{"formula": "Sn2CuAu", "sg": "P-3m1, trigonal", "case": "+3% (0001) biaxial strain", "xc": "PBEsol", "volume [A^3/atom]": 21.2}
{"formula": "Sr3MgNb2O9", "sg": "P-3m1", "xc": "PBE", "a [Å]": 5.705, "unit-cell parameter c [Å]": 7.004, "density [g/cm³]": 5.190, "average nearest-neighbor distance [Å]": 2.145, "distance from strontium to the closest atom in its first coordination shell [Å]": 2.840, "d_max from Sr to its first coordination shell [Å]": 2.889, "measured": "a = 5.638, c = 6.92 Å (hexagonal perovskite, ceramic, 298 K), density = 5.378 g/cm³ (hexagonal perovskite, ceramic, X-ray density)"}
{"formula": "3C-GaP", "case": "at 3 GPa", "xc": "PBEsol", "computed E_gap [eV]": 1.39, "measured": "GaP (zinc blende, F-43m) at ambient pressure: band gap = 2.26 eV (indirect)"}
{"formula": "Al2Ru6Nb3Ti", "sg": "P-3m1, trigonal", "xc": "r2SCAN", "remark": "doubtful", "density of states within about 0.4 eV of the Fermi energy [states/eV per atom]": 0.271}
{"formula": "NbPO5", "sg": "P4/nmm, tetragonal", "case": "-3% (001) biaxial strain", "xc": "PBE", "volume [A^3/atom]": 12.4, "measured": "unstrained NbPO5 (P4/n): volume = 11.97 Å³/atom (diffraction)"}
{"formula": "Ti2LaNaO6", "sg": "P4/mmm, tetragonal", "case": "strained +3.6% in shear between [100] and [001]", "xc": "SevenNet-l3i5 (machine-learned potential)", "strain-induced change in total energy [meV/atom]": 3.707, "τ [GPa]": 2.756}
{"formula": "Zr3Sn", "sg": "Fm-3m", "case": "+1.5% uniaxial strain along [111]", "xc": "SevenNet-0 (machine-learned potential)", "strain-induced change in total energy [meV/atom]": 1.231, "uniaxial stress σ (positive in tension) [GPa]": 1.094}
{"formula": "NaH6TeO6F", "sg": "R3", "case": "-1.6% uniaxial strain along [0001]", "xc": "PBEsol", "computed Eg (direct) [eV]": 3.483}